At the r2SCAN+D4 level, GaGeBr5 [P-1, #2] shows an enthalpy of formation of -0.78 eV/atom.
At the r2SCAN+U level, Rb2AgCrF6 [Fm-3m] shows a maximum atomic magnetic moment μ_max of 2.42 μ_B, a spontaneous magnetization of 0.00 T and an E(lowest non-FM order) − E(FM) of 0.0 meV per magnetic atom.
At the r2SCAN+rVV10 level, LiOH [P4mm] shows a theoretical band gap Eg of 3.58 eV.
According to DFT-PBE, cubic perovskite sodium metaniobate (compare: structure) has a V_atom (PBE) of 12.57 A^3/atom and an energy of formation calculated with the PBE functional of -2.479 eV/atom. As measured, it has a volume of 12.24 Å³/atom (diffraction). As measured, NaNbO3 (rhombic, Pbcm) has a formation enthalpy of -1325 kJ/mol (298 K).